Computed values

We ran LDA on Cs3Cl2I (P-6m2) (remark: doubtful: it includes the strain energy of another functional's geometry) and found that its formation energy is -2.00 eV per atom.
When tetragonal Ni5PtCo2 (#123) is calculated with GGA-PBEsol, the formation energy is -0.01 eV per atom.
We ran rev-vdW-DF2 on trigonal Nb2SSeTe2 (#156) and found that its formation energy is -0.71 eV per atom.
We ran PBE+U on trigonal V3NiLi2O8 (#159) and found that its formation energy is -2.31 eV per atom.
When tetragonal BiAuCs2I6 (#123) is calculated with GGA-PBE, the formation energy is -0.88 eV per atom.
We ran GGA-PBE on tetragonal GeSc2Se2Te2 (#119) and found that its formation energy is -0.98 eV per atom.
When rhombohedral B2NP (#160) is calculated with r²SCAN, the formation energy is -0.34 eV per atom.
We ran PET-OMat-S (machine-learned potential) on rhombohedral GaIn4P2Sb3 (#160) and found that its formation energy is -0.13 eV per atom.
When trigonal W2SSe2Te (#156) (P3m1 order with 5% unlike pairs) is calculated with r²SCAN (remark: doubtful: it includes the strain energy of another functional's geometry), the formation energy is -0.51 eV per atom.
We ran WC on tetragonal PbGeO2 (#129) (remark: doubtful: it includes the strain energy of another functional's geometry) and found that its formation energy is -1.08 eV per atom.
We ran GGA-PBE on rhombohedral SnHfNi2O6 (#146) and found that its formation energy is -1.72 eV per atom.
We ran PBE+D3(BJ) on K4SrSe2F2 (P4/mmm) and found that its formation energy is -1.72 eV per atom.
When monoclinic SnInNi (#8) is calculated with LDA, the formation energy is -0.25 eV per atom.
We ran SevenNet-0 (machine-learned potential) on rhombohedral NbKO3 and found that its formation energy is -2.48 eV per atom. In the lab, NbKO3 (orthorhombic perovskite, Amm2) shows a formation enthalpy of -1336 kJ/mol (powder, 298 K, oxide melt solution calorimetry with thermochemical cycle).
We ran r2SCAN+rVV10 on monoclinic In2Sc5N7 (#12) (remark: doubtful: it includes the strain energy of another functional's geometry) and found that its formation energy is -1.62 eV per atom.
When rhombohedral Zn3Cd2S3Se2 (#160) is calculated with r²SCAN, the formation energy is -0.84 eV per atom.
When tetragonal SnIn2La (#123) is calculated with PET-MAD-S 1.6 (machine-learned potential), the formation energy is -0.62 eV per atom.
When AuAlOSe (P4/nmm) is calculated with MACE-MPA-0 (machine-learned potential), the formation energy is -1.32 eV per atom.
We ran BLYP on rhombohedral ordered Ga0.8Al0.2N (#166) and found that its formation energy is -0.23 eV per atom.
When orthorhombic AlIn5Sb2As4 (#25) is calculated with LAK (remark: doubtful: it includes the strain energy of another functional's geometry), the formation energy is -0.39 eV per atom.
When LaAlPAs (Pmm2) is calculated with PW91 (remark: doubtful: it includes the strain energy of another functional's geometry), the formation energy is -0.74 eV per atom.
When rhombohedral Al8P5As2Sb (#160) is calculated with r²SCAN (remark: doubtful: it includes the strain energy of another functional's geometry), the formation energy is -0.62 eV per atom.
We ran GGA-PBEsol on rhombohedral YScO3 (#155) and found that its formation energy is -3.61 eV per atom.
We ran r²SCAN on tetragonal Sn3HfO8 (#121) and found that its formation energy is -2.27 eV per atom.
We ran optB86b-vdW on orthorhombic Mn2YGeC (#63) (spins ferromagnetic) (remark: doubtful: it includes the strain energy of another functional's geometry) and found that its formation energy is -0.47 eV per atom.
We ran LDA on rhombohedral Bi2In2Te3 (#166) and found that its formation energy is -0.22 eV per atom.
We ran GGA-PBE on rhombohedral InYN2 (#166) and found that its formation energy is -0.72 eV per atom.
We ran PET-OMat-S (machine-learned potential) on hexagonal ReNbTe4 (#187) (remark: doubtful: it includes the strain energy of another functional's geometry) and found that its formation energy is -0.14 eV per atom.
We ran GGA-PBEsol on orthorhombic SnTiPb2O6 (#25) and found that its formation energy is -1.94 eV per atom.
We ran LAK on Zn3GeO4 (R3m) (remark: doubtful: it includes the strain energy of another functional's geometry) and found that its formation energy is -1.54 eV per atom.
We ran GGA-PBEsol on monoclinic CoFeB2 (#11) (remark: doubtful: it includes the strain energy of another functional's geometry) and found that its formation energy is -0.42 eV per atom.
When orthorhombic Ti2LaNaO6 (#38) is calculated with r²SCAN (remark: doubtful: it includes the strain energy of another functional's geometry), the formation energy is -3.38 eV per atom.